Computed values

MgNi2Al in P4/mmm, +2.25% uniaxial strain along [110] by HSE06 → volume 12.8 Å³ per atom
cadmium silicon phosphide chalcopyrite by r²SCAN → volume 21.2 Å³ per atom
RuSn2 in I4/mcm by r²SCAN → volume 19.6 Å³ per atom [observed: volume = 19.37 Å³/atom (diffraction)]
monoclinic TaInTe4 in P2/c, #13 by HSE06 → volume 31.4 Å³ per atom
tetragonal yttrium oxytelluride in I4/mmm, #139, P = 2.5 GPa by GGA-PBEsol → volume 18.1 Å³ per atom
monoclinic AuCuTlRbI4 in C2, #5, ε_[100] = +0.5%, uniaxial by rev-vdW-DF2 → volume 38.9 Å³ per atom
rhombohedral Al3CuTi2 in R-3m, #166, ε_biax = +1.5% in the (11-20) plane by EAM (force field) (remark: doubtful: it relaxed to a cell whose proportions differ from the given one's by over 8%) → volume 16.5 Å³ per atom
thenardite-type cadmium orthosilicate by r²SCAN → volume 12.5 Å³ per atom
trigonal K3HCl2 in P-3m1, #164, ε_[11-20] = -1.5%, uniaxial by GGA-PBEsol → volume 27.7 Å³ per atom
K2CdSnS4 in I-42m, +1% biaxial strain in the (110) plane by GGA-PBEsol → volume 25.1 Å³ per atom
orthorhombic InScS3 in Cmc2_1, #36 by LDA → volume 22.1 Å³ per atom
rhombohedral Zr2CAs in R3m, #160 by r²SCAN → volume 16.5 Å³ per atom
cubic As4SiS8 in F-43m, #216, P = 1 GPa by PET-MAD-S 1.6 (machine-learned potential) → volume 21.8 Å³ per atom
rhombohedral PtAlS2 in R-3m, #166 by r²SCAN → volume 17.9 Å³ per atom
MoRu3Si4 in R3 by HSE06 → volume 13.1 Å³ per atom
B2NP in I-42d, at 3 GPa by GFN1-xTB (tight binding) → volume 8.6 Å³ per atom
orthorhombic SnCdPb2S4 in Pmm2, #25 by r²SCAN → volume 24.5 Å³ per atom
tetragonal InZn2Hf3 in P4/mmm, #123 by LDA → volume 17.8 Å³ per atom
tetragonal CoZn3N in P4/mmm, #123, ε_[001] = +1%, uniaxial by SCAN+rVV10 → volume 12.3 Å³ per atom
CsH2As in Amm2 by r2SCAN+D3(BJ) → volume 23.1 Å³ per atom
hexagonal AgBaP in P6_3/mmc, #194 by GGA-PBEsol → volume 25.0 Å³ per atom [observed: volume = 25.76 Å³/atom (diffraction)]
tetragonal ordered Mg0.5Cd0.5Sc4Zr in I4/mmm, #139, ε_biax = +1.6% in the (110) plane by HSE06 → volume 24.5 Å³ per atom
trigonal sodium hexafluorostannate in P-31m, #162 by r²SCAN → volume 13.5 Å³ per atom
tetragonal AgLi2SO4F in P-42m, #111 by BLYP → volume 12.8 Å³ per atom